First-principles data

MACE-MPA-0+D3(BJ) (machine-learned potential) run on rutile SnO2 (P42/mnm), at a pressure of 12 GPa (remark: without LO-TO splitting) finished: highest-frequency Γ mode without LO–TO splitting = 801 cm^-1 [observed: SnO2 (rutile, P42/mnm) at ambient pressure: highest zone-centre phonon 779.5 cm⁻¹ (powder, 80 K, Raman spectroscopy)]
PET-OMAD-S (machine-learned potential) run on IrCu3Al8 (C222) finished: V/N = 15 Å³/atom